Simulation summary

At the PBE level, La6ZnAlC2 (P4/mmm) shows a near-Fermi-level density of states (DOS, window half-width ≈ 0.2 eV) of 1.050 states/eV per atom.
According to MACE-MPA-0 (machine-learned potential), FeMn3Te4 (C2/m) has a volume per atom of 22.5 A^3/atom.
According to PBE+SOC, CsCl-type AgMg (remark: without LO-TO splitting) has a maximum zone-center phonon frequency (no LO-TO splitting) of 213 cm⁻¹.
At the PBEsol level, rhombohedral BBe2F2KO3 (R-3c, No. 167) shows a lattice parameter along the a axis of 4.431 Å, a lattice parameter c of 37.65 Å, a mass per unit volume of 2.396 g/cm^3, an average nearest-neighbour interatomic distance of 1.598 Å, a shortest F–neighbor distance in the first coordination shell of 1.532 Å and a maximum distance from F to its first-shell neighbors of 1.532 Å. As measured, it has a = 4.42, c = 37.487 Å (291 K, diffraction). As measured, BBe2F2KO3 (R32) has a density of 2.4 g/cm³ (single crystal).